First-principles data

Crystal	Space group	System	Method	Remark	Result	lab value
ZrS2	P21/c	-1.2% biaxial strain in the (001) plane	MACE-MPA-0+D3(BJ) (machine-learned potential)	-	V/N 19.1 Å3/atom	-
Rb6MnO4	P63mc, no. 186	-	PBEsol	not the ground state	highest spin magnetic moment among all atomic sites 3.436 μ_B	-
PtNiSi2	Pmn21, no. 31	-1.5% strain applied along the [010] axis	PBEsol	-	a-axis lattice constant 3.524 Å; b 5.260 Å; c 5.771 Å; crystal density 9.621 g/cm³; mean distance to the closest neighbouring atom 2.344 Å; minimum first-shell coordination distance d_min of Ni 2.352 Å	-
ordered NbAs0.5P0.5	Cm, no. 8	-	PET-OMat-S (machine-learned potential)	-	V/N 17.0 Å3/atom	-
B4SbAs3	P-43m, no. 215	-	PBE+D3	-	bulk modulus B 119 GPa	-
CaSi2	P4332	-	PBE	-	arithmetic mean of the Voigt and Reuss shear moduli 20.05 GPa; polycrystalline Young's modulus (Hill) 54.38 GPa; C11 74.08 GPa; C12 57.24 GPa; C44 35.39 GPa; VRH Poisson's ratio 0.356	-
LaNbC2	P4/mmm, no. 123	-	PBEsol	-	frequency of the lowest Γ-point optical mode (negative values denote imaginary frequencies) -450.6 cm^-1	-
Ta2CSi	Pmc21, no. 26	-	r2SCAN+SOC	doubtful: it includes the strain energy of another functional's geometry	enthalpy of formation -0.19 eV atom⁻¹	-
MnI2O7	Cmcm	-	PBE+U	-	enthalpy of formation -1.05 eV atom⁻¹	-
InAl2N3	Cmc21, no. 36	+1.5% [001] uniaxial strain, lateral dimensions fixed	r2SCAN+rVV10	-	harmonic average of the effective mass of holes over crystal directions 0.735 m₀	-
MoWS4	P-6m2	+2% biaxial strain in the (0001) plane, other dimensions held	GW (G0W0 from PBE)	-	calculated bandgap 1.14 eV	unstrained MoWS4 (alloy, P63/mmc): band gap 1.4 eV (photoluminescence at ambient conditions)
indium monotelluride (InTe)	P63/mmc, no. 194	under biaxial strain of -3.6% in the (0001) plane, other dimensions fixed	PBEsol+D3(BJ)	doubtful: the gap is so narrow that the bands may be crossed or inverted	calculated bandgap 0.08 eV	InTe (P63/mmc): band gap 2.1 eV (film, 1 layer, scanning tunnelling spectroscopy)
Mg2Co3O5	Imm2, no. 44	-	MACE-MPA-0 (machine-learned potential)	without LO-TO splitting	top zone-centre optical mode 545 cm^-1	-
Hf3IrSi4	Pm, no. 6	-	PBE	-	average DOS within approximately ±0.2 eV of the Fermi level 0.378 states/eV per atom	-
InB2Sb3	P3m1	-	PET-OMAD-S (machine-learned potential)	-	V/N 22.2 Å3/atom	-
TaMoPt2Se8	P-6m2, no. 187	+0.8% strain applied along the [1-100] axis	r2SCAN+rVV10	-	average DOS within approximately ±0.4 eV of the Fermi level 0.515 states/eV per atom; energy difference ΔE with respect to the unstrained lattice 0.445 meV/atom; σ_uniaxial (tensile > 0) 0.870 GPa	-